| Formula | Symmetry | System | expt. | Theory | Remark | Result |
|---|---|---|---|---|---|---|
| R8 elemental silicon | - | - | bulk modulus 108 GPa (Si-XII (r8), pressure derivative fixed at 5, compression) | LDA | - | bulk elastic modulus 90 GPa |
| trigonal MnFePtPd9 | P3m1, #156 | - | - | PBE | - | E_f -0.13 eV per atom |
| B2 MgAu | Pm-3m | - | volume 17.48 Å³/atom (diffraction) | MACE-MPA-0 (machine-learned potential) | - | V/N 18.0 Å^3/atom |
| triclinic Na2LiNi3O6 | P-1, #2 | biaxially strained by -1.5% in the (010) plane | - | PBEsol | - | magnetic moment per atom 0.25 Bohr magnetons per atom |
| trigonal PbGeSi2O8 | P3m1, #156 | - | - | SCAN | doubtful: it includes the strain energy of another functional's geometry | E_f -1.87 eV per atom |
| tetragonal CdTeMoO6 | P-42_1m, #113 | biaxially strained by -1.5% in the (001) plane | - | GLLB-SC | - | m_e* 1.69 m_e |
| TaFe2 | Fd-3m | - | - | PBEsol | - | lattice parameter along the a axis 6.702 Å; theoretical density 12.91 g cm⁻³; ⟨d_NN⟩ 2.506 Å |
| cubic BaFeO3 | Pm-3m | - | - | PBEsol | - | mean density of states in a window of roughly ±0.2 eV centred on E_F 0.233 states/eV per atom; spin polarization ratio near the Fermi energy -23.38 %; modulus of rigidity (Hill average) 98.52 GPa; E_VRH 244.0 GPa; elastic stiffness c11 254.6 GPa; elastic stiffness c12 105.9 GPa |
| MoNi | P-6m2 | - | - | EAM (force field) | without LO-TO splitting | highest phonon wavenumber at q = 0 (without LO–TO splitting) 237 cm-1 |
| tetragonal Cu2PbTiO4 | I-4m2, #119 | at p = 20 GPa | - | PET-OMat-S (machine-learned potential) | - | V/N 11.6 Å^3/atom |
| monoclinic ordered Zr0.5Ti0.5O2 | P2_1, #4 | - | Zr0.5Ti0.5O2 (orthorhombic, Pbcn): density 5.15 g/cm³ (theoretical density from unit cell) | r2SCAN | - | lattice parameter along the a axis 4.984 Å; cell parameter along the b axis 5.069 Å; lattice parameter c 5.158 Å; theoretical density 5.242 g cm⁻³; ⟨d_NN⟩ 1.992 Å; angle β between the conventional lattice vectors a and c 99.11 deg |
| tetragonal SnCdSe2 | P4/mmm, #123 | uniaxial strain ε = -2.4% along [001] | - | r2SCAN | - | mean density of states in a window of roughly ±0.2 eV centred on E_F 0.164 states/eV per atom; energy relative to the unstrained structure 5.936 meV atom⁻¹; σ_uniaxial (tensile > 0) -3.238 GPa |
| trigonal SrCa2F6 | P-3m1, #164 | - | - | PBE | - | minimum optical phonon frequency ω_min at the Γ point (imaginary modes negative) 96.33 cm-1 |
| tetragonal ZnBi2O6 | P4_2/mnm, #136 | - | - | SevenNet-l3i5 (machine-learned potential) | without LO-TO splitting | highest phonon wavenumber at q = 0 (without LO–TO splitting) 604 cm-1 |
| rhombohedral GeSi2N4 | R3m, #160 | biaxially strained by +2.4% in the (11-20) plane | - | SevenNet-0 (machine-learned potential) | - | V/N 9.4 Å^3/atom |
| trigonal SnSi5Ge6 | P3m1, #156 | - | - | HSEsol | doubtful: the step to a band edge, which was taken from another method's bands, may not hold here | computed E_g (direct) 0.432 eV |